Simulation summary

| compound | symmetry | method | computed band gap [eV] | experimental value |
|---|---|---|---|---|
| RbSi₂O₄(OH) | C2/m, no. 12 | r²SCAN | 5.38 | - |
| RbNa2P | Pmmn | HSE06 | 0.84 | - |
| Be3N2 | P63/mmc | r²SCAN | 4.01 | Be3N2 (Ia-3): band gap = 3.8 eV (film, ellipsometry) |
| NaBa₃SbO₆ | R3̄c, no. 167 | HSE06 | 4.69 | - |
| MgHgTe₂ | Pmn2₁, no. 31 | HSE06 | 1.35 | - |
| Li₄MnFe₃(BO₃)₄ | P1, no. 1 | r²SCAN | 0.81 | - |
| LiFe4Ni15 | P4/mmm | r²SCAN | 0.00 | - |
| Ga₂SnGeSe₆ | Fdd2, no. 43 | G0W0 with spin-orbit coupling | 1.64 | Ga2SnGeSe6 (orthorhombic): band gap = 1.98 eV |